HSE gives the (110) facet of BaCuMnSe3 in Cmcm, orthorhombic (3.8 Å film) a maximum site-projected spin moment of 4.263 μB.

LDA+U gives RaFeTeO6 in P312 a maximum site-projected spin moment of 3.800 μB.

HSE06+D3(BJ) gives a two-dimensional (2D) nanosheet of VPtS2Se2 in C2/m, monoclinic (2 layers) a maximum site-projected spin moment of 1.350 μB.

GGA-PBEsol gives a Fe dopant on a Pt site in YbPt3 in Pm-3m, cubic (1 in 24) a maximum site-projected spin moment of 3.122 μB.

PBEsol+SOC predicts that NbSi15N16O8 in P1 has a maximum site-projected spin moment of 0.695 μB and a magnitude of the largest atomic orbital magnetic moment of 0.027 μB.

HLE17 predicts that the (110) facet of thortveitite-type Mn2As2O7 (15.7 Å film) (remark: not the ground state) has a maximum site-projected spin moment of 4.682 μB.

HISS predicts that Ti4Cr2C3N3 in P3m1, trigonal has a maximum site-projected spin moment of 2.552 μB.

GGA-PBEsol predicts that a Lu dopant on a Pt site in half-Heusler TiPtGe (12.5% Lu) (remark: doubtful: the cells may differ in a second way, such as a distortion that only some of them made, so their differences needn't come from the stated change) has a maximum site-projected spin moment of 1.080 μB.

PBEsol+U gives FePO4 in C2221, orthorhombic (remark: not the ground state) a maximum site-projected spin moment of 3.760 μB. In the lab, FePO4 (Pnma) shows an ordered moment of 4.15 μB (for Fe, at 2 K, by neutron diffraction, on a powder).

r²SCAN+SOC predicts that the (010) surface of Sc2V2O7 in C2/m (4.4 Å film) has a maximum site-projected spin moment of 0.985 μB and a magnitude of the largest atomic orbital magnetic moment of 0.010 μB.

GGA-PBEsol gives a Cl dopant on an O site (site 1 of 9) in La4LuScO9 in Cm, monoclinic (1 in 18) (remark: doubtful: the result may have an error that comes from the set-up or the analysis) a maximum site-projected spin moment of 0.092 μB.

GAM predicts that the (100) facet of In2MnTeO8 in Cmmm, orthorhombic (9.9 Å film) has a maximum site-projected spin moment of 3.104 μB.